formula, space group, functional, result, measured
cotunnite HfO2, -, HSE06 hybrid DFT, optical dielectric constant 4.95; optical index n 2.22; birefringence δ 0.023; sub-bandgap reflectance 0.144; clamped-ion polarisability 4.03 Å³ per formula unit, "HfO2 (phase not stated): electronic permittivity = 4 (from refractive index squared), refractive index = 1.95 (infrared)"
BeSe, "P-3m1, trigonal", r²SCAN and r²SCAN+rVV10, optical dielectric constant 4.94; ionic dielectric constant ε_ion 1.44; optical index n 2.22; birefringence δ 0.240; sub-bandgap reflectance 0.144; clamped-ion polarisability 5.00 Å³ per formula unit, BeSe (F-43m): electronic permittivity = 6.1
Li3(N2H4)(BH4)3, P21, HSE06 hybrid DFT, optical dielectric constant 2.39; optical index n 1.55; birefringence δ 0.020; sub-bandgap reflectance 0.046; clamped-ion polarisability 14.9 Å³ per formula unit, -
YAg3P2S8, C2/c, r2SCAN meta-GGA, optical dielectric constant 5.65; ionic dielectric constant ε_ion 4.36; optical index n 2.38; birefringence δ 0.159; sub-bandgap reflectance 0.166; clamped-ion polarisability 45.3 Å³ per formula unit, -
BaB12H12, "P31c, trigonal", r2SCAN meta-GGA, optical dielectric constant 2.82; ionic dielectric constant ε_ion 1.47; optical index n 1.68; birefringence δ 0.007; sub-bandgap reflectance 0.064; clamped-ion polarisability 24.4 Å³ per formula unit, -
C6H12K2MnN8O16, "P-1, triclinic", r²SCAN+U+rVV10 and HSE06, optical dielectric constant 2.76; ionic dielectric constant ε_ion 2.47; optical index n 1.66; birefringence δ 0.403; sub-bandgap reflectance 0.062; clamped-ion polarisability 40.7 Å³ per formula unit, -
manganochromite (Cr2MnO4), -, HSE06 hybrid DFT, optical dielectric constant 4.43; optical index n 2.11; birefringence δ 0.000; sub-bandgap reflectance 0.127; clamped-ion polarisability 9.61 Å³ per formula unit, -
Zn4P6N12Te, "I-43m, cubic", r2SCAN meta-GGA, optical dielectric constant 4.44; ionic dielectric constant ε_ion 3.93; optical index n 2.11; birefringence δ 0.000; sub-bandgap reflectance 0.127; clamped-ion polarisability 36.4 Å³ per formula unit, -
Ba3BP3O12, Ibca, HSE06 hybrid DFT, optical dielectric constant 2.61; optical index n 1.62; birefringence δ 0.030; sub-bandgap reflectance 0.056; clamped-ion polarisability 23.7 Å³ per formula unit, -
Tl5Nb2S4Br9, Immm, HSE06 hybrid DFT, optical dielectric constant 5.01; optical index n 2.24; birefringence δ 0.159; sub-bandgap reflectance 0.146; clamped-ion polarisability 78.3 Å³ per formula unit, -
AuPS4, "P-1, triclinic", r²SCAN and r²SCAN+rVV10, optical dielectric constant 5.58; ionic dielectric constant ε_ion 1.37; optical index n 2.36; birefringence δ 0.950; sub-bandgap reflectance 0.164; clamped-ion polarisability 22.1 Å³ per formula unit, -
AuCdRbS2, "Pcca, orthorhombic", r²SCAN and r²SCAN+rVV10, optical dielectric constant 4.68; ionic dielectric constant ε_ion 4.10; optical index n 2.16; birefringence δ 0.258; sub-bandgap reflectance 0.135; clamped-ion polarisability 17.5 Å³ per formula unit, -
Sr2Ca(BO3)2, C2/m, r2SCAN meta-GGA, optical dielectric constant 3.04; ionic dielectric constant ε_ion 8.47; optical index n 1.74; birefringence δ 0.083; sub-bandgap reflectance 0.073; clamped-ion polarisability 13.3 Å³ per formula unit, -
Sn3Sr4O10, "I4/mmm, tetragonal", HSE06 hybrid DFT, optical dielectric constant 3.61; optical index n 1.90; birefringence δ 0.006; sub-bandgap reflectance 0.096; clamped-ion polarisability 26.4 Å³ per formula unit, -
rock-salt TmN, -, HSE06 hybrid DFT, optical dielectric constant 8.05; optical index n 2.84; birefringence δ 0.000; sub-bandgap reflectance 0.229; clamped-ion polarisability 4.58 Å³ per formula unit, -
In4S3, "Pnnm, orthorhombic", r²SCAN and r²SCAN+rVV10, optical dielectric constant 10.5; ionic dielectric constant ε_ion 14.4; optical index n 3.24; birefringence δ 0.520; sub-bandgap reflectance 0.279; clamped-ion polarisability 32.1 Å³ per formula unit, -
Sr2ScInS5, Cmc21, r2SCAN meta-GGA, optical dielectric constant 5.60; ionic dielectric constant ε_ion 10.7; optical index n 2.37; birefringence δ 0.072; sub-bandgap reflectance 0.165; clamped-ion polarisability 30.8 Å³ per formula unit, -
CaHfO3, P4mm, r2SCAN meta-GGA, optical dielectric constant 3.88; ionic dielectric constant ε_ion 37.1; optical index n 1.97; birefringence δ 0.034; sub-bandgap reflectance 0.107; clamped-ion polarisability 8.08 Å³ per formula unit, -
Ta2Ba2O7, "Cmcm, orthorhombic", r2SCAN meta-GGA, optical dielectric constant 4.32; optical index n 2.08; birefringence δ 0.118; sub-bandgap reflectance 0.123; clamped-ion polarisability 20.4 Å³ per formula unit; highest polar LO phonon frequency 869 1/cm, -
IrSiTe, "P21/c, monoclinic", HSE06 hybrid DFT, optical dielectric constant 15.2; optical index n 3.90; birefringence δ 0.307; sub-bandgap reflectance 0.350; clamped-ion polarisability 11.5 Å³ per formula unit, -
PdCuLa2O6, "P21/c, monoclinic", HSE06 hybrid DFT, optical dielectric constant 7.16; optical index n 2.68; birefringence δ 0.177; sub-bandgap reflectance 0.208; clamped-ion polarisability 19.8 Å³ per formula unit, -
GaNi2Ti2Sb, "I-42d, tetragonal", r2SCAN meta-GGA, optical dielectric constant 21.5; ionic dielectric constant ε_ion 7.00; optical index n 4.64; birefringence δ 0.002; sub-bandgap reflectance 0.416; clamped-ion polarisability 20.1 Å³ per formula unit, -
TiGeO4, "Cmmm, orthorhombic", HSE06 hybrid DFT, optical dielectric constant 4.88; optical index n 2.21; birefringence δ 0.224; sub-bandgap reflectance 0.142; clamped-ion polarisability 7.99 Å³ per formula unit, -
Ba2Cu5F14, C2/c, HSE06 hybrid DFT, optical dielectric constant 2.44; optical index n 1.56; birefringence δ 0.037; sub-bandgap reflectance 0.048; clamped-ion polarisability 21.5 Å³ per formula unit, -